1. Sr3Ag2Fe2O5Se2 (space group I4/mmm, tetragonal): DFT-r2SCAN (remark: without LO-TO splitting) highest phonon wavenumber at q = 0 (without LO–TO splitting) 749 cm-1
2. 6R-TaSe2 (space group R3m, rhombohedral): r2SCAN+rVV10 (remark: without LO-TO splitting) highest phonon wavenumber at q = 0 (without LO–TO splitting) 272 cm-1
3. Ba2MgGe2O7 (space group P-421m, tetragonal): DFT-r2SCAN (remark: without LO-TO splitting) highest phonon wavenumber at q = 0 (without LO–TO splitting) 845 cm-1
4. VOF3 (space group P21/c, monoclinic): r2SCAN+rVV10 (remark: without LO-TO splitting) highest phonon wavenumber at q = 0 (without LO–TO splitting) 1125 cm-1
5. MnAl2TiO6 (space group R3, rhombohedral): r2SCAN+U (remark: without LO-TO splitting) highest phonon wavenumber at q = 0 (without LO–TO splitting) 719 cm-1
6. LaRhIrO6 (space group P-31c, trigonal): DFT-r2SCAN (remark: without LO-TO splitting) highest phonon wavenumber at q = 0 (without LO–TO splitting) 690 cm-1
7. Li3AlF6 (space group Pna21, orthorhombic): DFT-r2SCAN (remark: without LO-TO splitting) highest phonon wavenumber at q = 0 (without LO–TO splitting) 694 cm-1
8. CaSbF5 (space group Cc, monoclinic): DFT-r2SCAN (remark: without LO-TO splitting) highest phonon wavenumber at q = 0 (without LO–TO splitting) 540 cm-1
9. Pb6LaO7Cl (space group C2/m, monoclinic): r2SCAN+rVV10 (remark: without LO-TO splitting) highest phonon wavenumber at q = 0 (without LO–TO splitting) 555 cm-1
10. CaCo2P2 (space group I4/mmm, tetragonal): DFT-r2SCAN (remark: without LO-TO splitting) highest phonon wavenumber at q = 0 (without LO–TO splitting) 369 cm-1
11. BaRh2Ge2 (space group I4/mmm, tetragonal): DFT-r2SCAN (remark: without LO-TO splitting) highest phonon wavenumber at q = 0 (without LO–TO splitting) 263 cm-1
12. TlFeSe2 (space group C2/m, monoclinic): r2SCAN+rVV10 (remark: without LO-TO splitting) highest phonon wavenumber at q = 0 (without LO–TO splitting) 309 cm-1
13. SrLaGaO4 (space group I4mm, tetragonal): DFT-r2SCAN (remark: without LO-TO splitting) highest phonon wavenumber at q = 0 (without LO–TO splitting) 653 cm-1; vs expt.: SrLaGaO4 (alloy, I4/mmm): highest zone-centre phonon = 663.2 cm⁻¹ (300 K, infrared reflectance fit)
14. CaAu2SiTe4 (space group I222, orthorhombic): r2SCAN+rVV10 (remark: without LO-TO splitting) highest phonon wavenumber at q = 0 (without LO–TO splitting) 353 cm-1
15. AgTiF5 (space group C2/c, monoclinic): DFT-r2SCAN (remark: without LO-TO splitting) highest phonon wavenumber at q = 0 (without LO–TO splitting) 635 cm-1
16. AgAuF6 (space group P312, trigonal): DFT-r2SCAN (remark: without LO-TO splitting) highest phonon wavenumber at q = 0 (without LO–TO splitting) 585 cm-1
17. Eu5Ru2O12 (space group C2/m, monoclinic): DFT-r2SCAN (remark: without LO-TO splitting) highest phonon wavenumber at q = 0 (without LO–TO splitting) 664 cm-1
18. In3AsSe6 (space group P-1, triclinic): r2SCAN+rVV10 (remark: without LO-TO splitting) highest phonon wavenumber at q = 0 (without LO–TO splitting) 256 cm-1
19. Cs3(B12H12)Br (space group R-3m, rhombohedral): DFT-r2SCAN (remark: without LO-TO splitting) highest phonon wavenumber at q = 0 (without LO–TO splitting) 2597 cm-1
20. Li6BeZrF12 (space group I41/amd, tetragonal): DFT-r2SCAN (remark: has imaginary modes; without LO-TO splitting) highest phonon wavenumber at q = 0 (without LO–TO splitting) 848 cm-1
21. Sr3Cu2O4F2 (space group I4/mmm, tetragonal): DFT-r2SCAN (remark: without LO-TO splitting) highest phonon wavenumber at q = 0 (without LO–TO splitting) 574 cm-1
22. Cs2U3(HPO3)4(PO4)2 (space group C2/m, monoclinic): r2SCAN+U (remark: has imaginary modes; without LO-TO splitting) highest phonon wavenumber at q = 0 (without LO–TO splitting) 2474 cm-1
23. AgGeF6 (space group P-1, triclinic): DFT-r2SCAN (remark: without LO-TO splitting) highest phonon wavenumber at q = 0 (without LO–TO splitting) 662 cm-1
24. BaBiBS4 (space group C2/m, monoclinic): DFT-r2SCAN (remark: has imaginary modes; without LO-TO splitting) highest phonon wavenumber at q = 0 (without LO–TO splitting) 907 cm-1